DFT-PBEsol run on Nb5ZrC4 (P3m1) finished: volume = 13.4 Å³/atom
r²SCAN+rVV10 run on Mn6SiGeC2 (I-42m), +3% biaxial strain in the (001) plane finished: volume = 11.9 Å³/atom
r²SCAN+rVV10 run on SnHf4S4Se6 (P3m1) finished: volume = 24.3 Å³/atom
BEEF-vdW run on CoGe4 (P3121) finished: volume = 16.9 Å³/atom
Stillinger-Weber (force field) run on HgZn3Se4 (Pmm2) finished: volume = 24.0 Å³/atom
SevenNet-l3i5 (machine-learned potential) run on Sn2AgNi3Sb (Cm) finished: volume = 17.7 Å³/atom
r²SCAN+rVV10 run on C14H16Cu2N8S4 (P-1) finished: volume = 10.7 Å³/atom [expt.: volume 11.05 Å³/atom (100 K, diffraction)]
SevenNet-0 (machine-learned potential) run on Ti3ZrGe2 (Fmm2) finished: volume = 17.7 Å³/atom